Crystal & Space group & System & experimental value & Functional & Result \\
\hline
BiAl2S4 & P4/nnc, #126 & - & - & r²SCAN & mean atomic volume 24.8 Å3/atom \\
Sc4Pb2C & I4/mmm & - & - & r2SCAN, with independent particles & film extinction coefficient at 193 nm 2.15; index of refraction of the film at 193 nm 0.92 \\
9R-barium germanate & - & - & - & Boltzmann equation in r2SCAN & proportion of κL due to wave-like phonon tunnelling at 300 K (Boltzmann equation, r2SCAN) 7.14 %; lattice thermal conductivity anisotropy κ_max/κ_min at 300 K (r2SCAN) 1.03; lattice thermal conductivity along the least conductive direction at 300 K (r2SCAN) 5.05 W m-1 K-1; mode-averaged phonon linewidth normalized by frequency at 300 K with the r2SCAN meta-GGA 2.2 %; r2SCAN BTE lattice thermal conductivity at 300 K, averaged over x, y and z 5.09 W m-1 K-1 \\
ω-RuCu2Al7 & - & (103)-oriented surface & - & r²SCAN & WF 4.25 eV \\
Ba2CdGe3 & C2/m, #12 & - & - & r²SCAN & calculated density 5.74 g cm⁻³; formation energy with respect to competing phases 25 meV/atom; cohesive energy 3.38 eV/atom; N(EF) 0.34 per eV per atom \\
CdIn2SnAs4 & I-42m & - & - & HSE06+D3 & mean atomic volume 27.2 Å3/atom \\
NdVO3 & P21/m & - & - & r2SCAN+U & formation energy per atom -3.22 eV/atom \\
CaZn4O5 & P3m1 & - & - & r²SCAN & magnetic moment per atom 0.00 μ_B/atom \\
Fe8Ga2Si & C2/m, #12 & (100)-oriented surface & - & r²SCAN & surface formation energy 1.96 J/m2 \\
SrLa2O4 & Pnma, #62 & - & - & Meep, on r2SCAN with the gap of HSE06 & wire-grid PER at 193 nm 14.9 dB; wire-grid transmission for the passed polarisation at 193 nm 35 % \\
Au2SnSeS2 & Cmc21, #36 & - & - & HSE06+D3 & mean atomic volume 24.7 Å3/atom \\
BaSe3 (barium triselenide) & P-421m, #113 & temperature: 300 & thermal conductivity 1.07 W/(m K) (polycrystal, 295 K, total thermal conductivity of a semiconductor) & PBEsol & lattice thermal conductivity κl parallel to c at T = 300 K from Boltzmann transport calculations with the PBEsol functional 1.12 W m-1 K-1 \\
ordered Mg0.875Cd0.0625Zn0.0625O & P4/mmm, #123 & - & - & HSE06, on the structure from r2SCANh, of the electrons alone, at long wavelengths & refractive index from the HSE06 hybrid functional 1.778; HSE06-calculated refractive-index anisotropy Δn 0.012 \\
Sr3Cr2O7 & I4/mmm, #139 & - & - & r2SCAN+U & calculated Kane energy EP of the lowest direct interband transition 0.00 eV; calculated energy of the absorption threshold above the fundamental gap 0.40 eV; 589 nm birefringence 0.563; refractive index n (λ = 589 nm) 2.75 \\
ordered Mg0.5Hg0.5Se0.5S0.5 & P3m1, #156 & (11-20)-oriented surface & - & r²SCAN & E_vac − E_VBM 5.70 eV \\
Au5ZnIn & Cmcm, #63 & - & - & r²SCAN & calculated density 15.24 g cm⁻³; formation energy with respect to competing phases 23 meV/atom; cohesive energy 3.14 eV/atom; N(EF) 0.25 per eV per atom \\